Within PBEsol+D3(BJ), tetragonal BiSeO (space group I4/mmm, no. 139) (remark: doubtful: the gap is so narrow that the bands may be inverted) is found to have a conduction-band effective mass of 0.25 mₑ.
Within r2SCAN, orthorhombic K2TeI2Br2 (space group Fmmm, no. 69) is found to have a volume per atom of 39.5 Å³ per atom.
Within rev-vdW-DF2, monoclinic BaSr2S3 (space group C2/m, no. 12) is found to have a ΔEf of -2.33 eV/atom.
tetragonal PdAl8 (space group I4/mmm, no. 139) was studied in SG4 (remark: doubtful), where its density of states N(E) averaged over approximately EF ± 0.2 eV equals 0.411 states/eV per atom.
Within r2SCAN, tetragonal Ca6SnSiO2 (space group P4/mmm, no. 123) (biaxially strained by +2.4% in the (110) plane, cell otherwise fixed) is found to have a strain energy per atom of 10.89 meV atom⁻¹ and an average in-plane stress (tensile positive) of 3.336 GPa.
VNi7Ge2 (space group I4/mmm) (at 4 GPa) was studied in r2SCAN, where its volume per atom equals 12.0 Å³ per atom.
orthorhombic Cs2PdO2 (space group Immm, no. 71) (with the lattice vectors of Rb2PdO2) was studied in PBEsol, where its hole effective mass mh* harmonically averaged over directions equals 1.145 mₑ, its Hill-averaged shear modulus GH equals 39.30 GPa, its VRH Young's modulus equals 104.1 GPa, its isotropic Poisson ratio (VRH) equals 0.325 and its longitudinal sound speed in the polycrystalline material equals 4.447 km s⁻¹.
monoclinic HfPtSe4 (space group C2/m, no. 12) was studied in rSCAN, where its calculated minimum direct energy gap equals 0.654 eV.
ReSTe (space group P63mc) was studied in r²SCAN+rVV10, where its density of states N(E) averaged over approximately EF ± 0.2 eV equals 0.773 states/eV per atom.
C2H6Br5SeTa (space group Cmc21) was studied in rVV10 (remark: doubtful), where its conduction-band effective mass equals 3.84 mₑ.
Within r2SCAN, cubic CoNi3Se4 (space group P-43m, no. 215) is found to have a volume per atom of 18.6 Å³ per atom.
Within r2SCAN, Ag2SnS2Te (space group Imm2) is found to have a calculated minimum direct energy gap of 0.365 eV.
orthorhombic Li8SnGeO8 (space group Amm2, no. 38) was studied in evGW0@PBEsol, where its calculated minimum direct energy gap equals 6.100 eV.
trigonal Ge3Si2C (space group P3m1, no. 156) (pressure: 2 GPa) was studied in r2SCAN, where its volume per atom equals 17.8 Å³ per atom.
rhombohedral Sc2MnAlO6 (space group R3, no. 146) was studied in SevenNet-l3i5 (machine-learned potential) (remark: without LO-TO splitting), where its top zone-centre optical mode equals 626 cm-1.
Within DD-RSH-CAM, rhombohedral PbInAsSe (space group R3m, no. 160) is found to have a calculated minimum direct energy gap of 1.363 eV.
Within HSE06, monoclinic Bi2Ge2S7 (space group C2/m, no. 12) is found to have a calculated minimum direct energy gap of 1.397 eV and a median energy of optical excitations of 4.266 eV.
Within HSE06, Ruddlesden-Popper Sr2FeO4 (spiral order, spins rotating in 90° steps) is found to have a highest spin magnetic moment among all atomic sites of 3.571 Bohr magnetons. Measurements on Sr2FeO4 (I4/mmm) find an ordered moment of 2.65 μB (for Fe, 1.8 K, neutron powder diffraction).
Within r2SCAN, tetragonal PtPd8 (space group I4/mmm, no. 139) is found to have a unit cell dimension a of 8.305 Å, a lattice parameter c of 3.915 Å, a D_calc of 12.87 g/cc and an average nearest-neighbour interatomic distance of 2.767 Å.
Within HSE06, PdO2F (space group C2221) is found to have a ΔEf of -0.35 eV/atom.
Within r2SCAN, triclinic Ba2HfBiO6 (space group P-1, no. 2) (-1.6% equibiaxial strain in (010)) is found to have a volume per atom of 15.3 Å³ per atom.
triclinic C8H16N2O8S2 (space group P-1, no. 2) (pressure: 2 GPa) was studied in r²SCAN+D3(BJ), where its lowest zone-center optical phonon frequency (negative if imaginary) equals 47.66 cm-1.
tetragonal SeO2 (selenium dioxide) (space group P42/mbc, no. 135) was studied in HSE06+D3(BJ), where its calculated minimum direct energy gap equals 5.311 eV and its median energy of optical excitations equals 8.553 eV.
Within LAK, hexagonal Cu6AuSn (space group P-6m2, no. 187) (remark: doubtful: it includes the strain energy of another functional's geometry) is found to have a ΔEf of 0.05 eV/atom.
Within PET-OMat-S (machine-learned potential), tetragonal Cu4InSn2Sb (space group I4/mmm, no. 139) is found to have a volume per atom of 20.1 Å³ per atom.
Within HSE06, tetragonal Ti2Co5NiAl4 (space group I4/mmm, no. 139) (+1.5% uniaxial strain parallel to [001]) (remark: doubtful: the cells may differ in a second way, such as a distortion that only some of them made, so their differences needn't come from the stated change) is found to have a volume per atom of 11.7 Å³ per atom.
rhombohedral ZrSiO4 (zirconium silicate) (space group R-3m, no. 166) was studied in r2SCAN, where its ΔEf equals -2.65 eV/atom. In the lab, ZrSiO4 (zircon, I41/amd) shows a formation enthalpy of -2033.4 kJ/mol.
triclinic C10H10Cl2HgN6O2 (space group P-1, no. 2) (pressure: 1 GPa) was studied in r²SCAN+D3(BJ), where its volume per atom equals 10.3 Å³ per atom. In the lab, C10H10Cl2HgN6O2 (P-1) at ambient pressure shows a volume of 11.54 Å³/atom (298 K, diffraction).
MnFeIn (space group Pnma) was studied in r2SCAN, where its volume per atom equals 15.8 Å³ per atom.
Within r2SCAN, B4 magnesium selenide (-1.5% uniaxial strain parallel to [11-20]) is found to have a volume per atom of 26.1 Å³ per atom.
Mn2Fe5In (space group I4/mmm) was studied in PBEsol, where its elastic stiffness c44 equals 140.9 GPa, its highest spin magnetic moment among all atomic sites equals 2.561 Bohr magnetons, its isotropic Poisson ratio (VRH) equals 0.348, its longitudinal sound speed in the polycrystalline material equals 5.423 km s⁻¹, its aggregate shear-wave velocity VS equals 2.620 km s⁻¹ and its θD^el equals 385.2 K.
C5H4N2O3Se2 (space group P-1) (on the lattice of C5H4N2O3S2) was studied in r²SCAN+D3(BJ), where its hole effective mass mh* harmonically averaged over directions equals 2.031 mₑ.